Formula; Symmetry; Method; Computed energy band gap [eV]; measured
BiSrO2Cl; Cmcm, #63; r2SCAN; 3.87; band gap 3.5 eV (powder)
RbBrF6; R-3; HSE06; 5.22; -